Calculated properties

## ordered In1.5Ga0.5O3(01-12) (space group R3)
r2SCAN results
surface formation energy: 1.35 J m-2

## CuZnVO4 (space group R3), temperature: 300
PBEsol results
phonon thermal conductivity κ_ph in the best heat-conducting direction at 300 K (Boltzmann transport, PBEsol functional): 1.02 W/mK
κ_l,avg (300 K, isotopically pure, BTE, PBEsol): 0.79 W/mK
4ph share of the total scattering rate of heat-carrying phonons in a PBEsol phonon BTE calculation at 300 K: 20.0 %
mean free path at which the normalised cumulative κ_ph reaches 0.5 at 300 K in PBEsol BTE calculations: 9.7 nm
a-axis lattice thermal conductivity at 300 K (BTE, PBEsol): 0.68 W/mK
lattice thermal conductivity along the b axis at 300 K from the Boltzmann transport equation with PBEsol: 0.68 W/mK

## SnGe2Te3 (space group P3m1)
HSEsol results
calculated energy band gap: 0.56 eV

## Pd3CuZn4 (space group P4/mmm), nonmagnetic calculation
r2SCAN results
formation energy: -0.46 eV atom⁻¹

## Li2Ba4SrGa2P4H2S2 (space group Pm)
r2SCAN results
volumetric mass density: 3.94 g/cm³
formation energy ΔE_cp relative to the most competing phases: 54 meV per atom
E_coh per atom: 3.73 eV atom⁻¹

## gamma-BiB3O6 (space group P2_1/c)
an optimally tuned hybrid with spin-orbit coupling results
calculated energy band gap: 5.39 eV
experiment: BiB3O6 (C2): band gap = 4.55 eV (single crystal)

## ZnN2O2F4 (space group C2/m), (311) surface
r2SCAN+rVV10 results
surface formation energy: 0.43 J m-2

## Cs2YbCdF6 (space group Fm-3m)
r2SCAN results
elastic shear modulus: 26 GPa
Young's modulus: 68 GPa

## CsLuCdSe3 (space group Cmcm)
HSEsol results
calculated energy band gap: 3.04 eV

## RuS2 (space group Pnnm), temperature: 600, bands: hse06, doping: 21
Boltzmann transport at a constant relaxation time (r2SCAN's bands fitted to HSE06's, with spin-orbit coupling) results
Seebeck coefficient at 600 K and a hole concentration of 10²¹ cm⁻³ in the constant relaxation time approximation: 176 μV K⁻¹
conductivity mass for p-type doping of 10²¹ cm⁻³ at 600 K: 1.04 mₑ
Fermi surface complexity factor at a hole concentration of 10²¹ cm⁻³ and 600 K: 7.1
peak thermoelectric power factor (PF) for holes at 600 K with a constant relaxation time of 10 fs: 83.3 μW/(cm K²)
doping-optimized p-type power factor along the most favorable axis at 600 K for a 10 fs scattering time: 124.6 μW/(cm K²)
best-to-worst-axis S²σ ratio at 600 K, at the hole concentration that maximizes the best-axis S²σ: 2.1

## SrCuScTe3 (space group Cmcm), temperature: 600, bands: hse06, carriers: electrons, doping: 19
phonons at Γ and the response to a field (r2SCAN+rVV10) results
total (electronic + ionic) dielectric constant passed to AMSET: 20.0
effective POP energy: 22 meV

## Li2YCu2Te4 (space group P-3m1), gap: HSE06, wavelength: 248, period: 100, width: 30, height: 150
Meep, on r2SCAN results
polarization extinction ratio (PER) of the wire grid at 248 nm: 40.9 dB
optical transmission through the wire-grid polarizer (WGP) at 248 nm: 41 %

## Ca4ZrN3 (space group P2_1/m), wavelength: 633, thickness: 10
r2SCAN results
a* (+ red, − green): 5
yellowness (b*): -7
C*: 8
solar-weighted absorptance of a planar surface: 61 %
luminous transmittance in daylight (10 nm film): 65 %
photon-energy span of the hyperbolic band: 0.96 eV

## NaHoF4 (space group P-1)
r2SCAN0 results
formation energy: -4.07 eV atom⁻¹
experiment: NaHoF4 (alloy, P-6): formation enthalpy = -2308 kJ/mol, or -3.987 eV/atom (298 K, oxide melt solution calorimetry)

## CsAg (space group Fm-3m)
HSE06 with spin-orbit coupling where it matters, averaged at 300 K results
average effective mass of holes with the HSE06 hybrid functional: 0.42 mₑ

## LaSiP2F (space group Pca2_1), temperature: 300
Boltzmann equation in r2SCAN results
Tr(κ_L)/3 at 300 K from DFT (r2SCAN) and the Boltzmann transport equation: 3.77 W/mK
lattice thermal conductivity along the least conductive direction at 300 K (r2SCAN): 2.96 W/mK
r2SCAN anisotropy ratio (max/min) of the lattice thermal conductivity κ_L at 300 K: 1.6
mean fractional phonon linewidth ⟨Γ/ω⟩ at T = 300 K from r²SCAN: 1.7 %
Wigner coherence term as a fraction of the total lattice thermal conductivity at 300 K (r2SCAN, Boltzmann transport): 6.21 %